Within BEEF-vdW, InPdTiLi (F-43m) is found to have a volume per atom of 16.4 A^3/atom.
Within DFT (r2SCAN), LiMg3Ge8 (R-3m) is found to have a lowest optical phonon frequency at Γ (imaginary shown as negative) of 77.79 cm⁻¹.
Within PBEsol+D3, Be₂Li₂PSb (P4mm) (fixed Li₂Be₂PAs cell) is found to have a calculated direct gap E_g,dir of 0.947 eV.
Within SCAN0, AlBP₂ (P3m1) (uniaxial ε_[11-20] = +2%, ε_⊥ = 0) is found to have a calculated band gap of 1.99 eV.
hexagonal NbB₂ was studied in HISS, where its calculated band gap equals 0.00 eV. Experiment gives NbB2 (P6/mmm) a band gap of 0 eV (a metal, no gap).
Within SCAN+rVV10, ZrHfY₄N₆ (C2/m) is found to have a calculated band gap of 0.00 eV.
Within DFT-PBEsol, Y2GeO5 (Cmc21) (+2% biaxial strain in the (001) plane, other dimensions held) (remark: without LO-TO splitting) is found to have a highest phonon wavenumber at q = 0 (without LO–TO splitting) of 786 cm⁻¹.
Within DFT (r2SCAN), TiHfGe₂O₈ (I-4) (P = 4 GPa) is found to have a calculated band gap of 3.07 eV.
Within DFT-PBEsol, Al₃GaPAs₃ (Cm) is found to have a lowest optical phonon frequency at Γ (imaginary shown as negative) of 66.74 cm⁻¹.
Within DFT (r2SCAN), BeZnS2 (P-4m2) (-1.5% biaxial strain in the (001) plane) is found to have a volume per atom of 16.6 A^3/atom.
RbMg4P2As (P4/mmm) was studied in PET-OMat-S+D3(BJ) (machine-learned potential) (remark: without LO-TO splitting), where its highest phonon wavenumber at q = 0 (without LO–TO splitting) equals 358 cm⁻¹.
Zr2ZnN (C2/m) was studied in DFT (r2SCAN), where its volume per atom equals 16.1 A^3/atom.
Within TASK, BeMg₄Se₂Te₃ (Imm2) is found to have a calculated direct gap E_g,dir of 3.730 eV.
PbSr₂S₃ (P-3m1) was studied in SCAN+rVV10, where its conduction-band effective mass equals 0.35 m₀.
Mn2CoIn (F-43m) was studied in hybrid DFT (HSE06) (remark: not the ground state), where its density of states within about 0.2 eV of the Fermi energy equals 0.521 states/eV per atom, its near-E_F spin polarization equals -58.96 % and its largest local spin magnetic moment μ_spin equals 4.380 μ_B.
BaS3 (P-421m) was studied in DFT (r2SCAN), where its static dielectric constant κ equals 11.7.
Within DFT-PBEsol, MgB₂GeO₆ (R-3) (+4.5% (11-20) biaxial strain) (remark: without LO-TO splitting) is found to have a highest phonon wavenumber at q = 0 (without LO–TO splitting) of 1219 cm⁻¹.
Within DFT (r2SCAN), PbGeS₂ (R-3m) is found to have a calculated band gap of 0.28 eV.
Within DFT (r2SCAN), Ga₂Al₃PBi₄ (R3m) is found to have a volume per atom of 29.6 A^3/atom.
Within TASK, SnCsF₂Br (Cm) (remark: doubtful) is found to have a conduction-band effective mass of 0.80 m₀.
Within PBEsol+D3, AlInCuLiSe₄ (I-4) is found to have a conduction-band effective mass of 0.15 m₀.
AlInAsBi (Pmm2) was studied in PET-MAD-S 1.6 (machine-learned potential), where its formation energy per atom equals -0.21 eV/atom.
Ba2Sr2P2O (I4/mmm) was studied in mBEEF, where its volume per atom equals 28.8 A^3/atom.
Al₄NiPtRh₂ (R-3m) was studied in DFT (r2SCAN), where its lattice parameter along the a axis equals 4.208 Å, its unit cell dimension c equals 20.65 Å, its D_calc equals 8.925 g cm⁻³ and its ⟨d_NN⟩ equals 2.526 Å.
La5Ag (P4/mmm) was studied in PET-OMat-S (machine-learned potential), where its volume per atom equals 33.8 A^3/atom.
K₂Rb₂CsH₅ (C2/m) was studied in DFT (r2SCAN), where its calculated direct gap E_g,dir equals 3.231 eV.
Nb₃Ta₂HfC₆ (P4mm) was studied in DFT (r2SCAN), where its formation energy per atom equals -0.78 eV/atom.
Within rVV10, Be₂Si₂PSb₃ (C2) (fixed Be₂Si₂PAs₃ cell) is found to have a calculated band gap of 0.25 eV.
Al₄AsS₃ (I4/mmm) (uniaxially strained by +2.4% along [001]) was studied in TM, where its density of states within about 0.2 eV of the Fermi energy equals 0.325 states/eV per atom, its E(ε) − E(0) equals 3.670 meV atom⁻¹ and its uniaxial stress σ (positive in tension) equals 2.853 GPa.
Within DFT (LDA), Ir₆CoFe₂ (P-31m) is found to have a density of states within about 0.4 eV of the Fermi energy of 1.191 states/eV per atom, a near-E_F spin polarization of -2.62 % and a largest local spin magnetic moment μ_spin of 2.314 μ_B.
Within DFT (r2SCAN), tetragonal BaO₂ (shear strain of +3.6% between the [001] and [110] directions) is found to have a lowest optical phonon frequency at Γ (imaginary shown as negative) of 168.3 cm⁻¹, a ⟨ε_∞⟩ of 3.362 and a directionally averaged long-wavelength refractive index of 1.834. When unstrained BaO2 (I4/mmm) is measured, the refractive index is 1.85 (at 589 nm, greatest principal value).
Within SCAN+rVV10, In₂ScLa₅N₂ (I4/mmm) is found to have a volume per atom of 25.1 A^3/atom.